Simulation summary

crystal  space group  system  experimental value  theory  remark  result
CuAl  P4/mmm, #123  -  CuAl (C2/m): volume = 14.03 Å³/atom (diffraction)  PET-OMat-S (machine-learned potential)  doubtful: it relaxed to a cell whose proportions differ from the given one's by over 8%  cell volume per atom 13.3 A^3/atom
Pd₂AuAg  C2/m, #12  -  -  PW91  doubtful: it includes the strain energy of another functional's geometry  formation energy -0.07 eV per atom
Cu₂CdSnO₄  C2/m, #12  +2% biaxial strain in (001), no Poisson relaxation  -  PBEsol  -  elastic strain energy 10.11 meV atom⁻¹; avg. in-plane stress (+ = tension) 6.168 GPa
In3Al3N4P2  Cm  on the lattice of Ga3Al3N4P2  -  PBEsol  -  theoretical VBM–CBM gap 0.00 eV
InGa₄AlN₆  Cm, #8  (010) biaxial strain, ε = -2%  -  PET-OMat-S (machine-learned potential)  -  elastic strain energy 10.24 meV atom⁻¹; avg. in-plane stress (+ = tension) -6.810 GPa
Hf2GeSiO8  Pm  +1.5% shear strain between [001] and [010]  -  HSE06@PBE  -  theoretical VBM–CBM gap 4.47 eV
WCo3PtNi3  P-4m2  -  -  TPSS  -  DOS within ~0.2 eV of E_F 0.929 states/eV per atom; spin polarisation near the Fermi level -42.87 %; maximum site-projected spin moment 1.008 Bohr magnetons
CaCuOS  Pmmm, #47  -  -  SevenNet-l3i5 (machine-learned potential)  without LO-TO splitting  ω_max(Γ) 369 cm^-1
Ga₆AlSb₇  Imm2, #44  -  -  MACE-MPA-0 (machine-learned potential)  -  formation energy -0.16 eV per atom
Sr2RuNbO6  P4/mmm  +2% uniaxial strain along [110]  -  PBE  -  net spin moment 0.12 μ_B/atom
MnFePtNi  Pmmm  -0.8% biaxial strain in the (001) plane  -  MACE-MPA-0 (machine-learned potential)  -  elastic strain energy 0.904 meV atom⁻¹; avg. in-plane stress (+ = tension) -1.392 GPa
Ba₂TiTaO₆  P4/mmm, #123  uniaxial [001] strain of +1.6%  -  r2SCAN  -  cell volume per atom 13.5 A^3/atom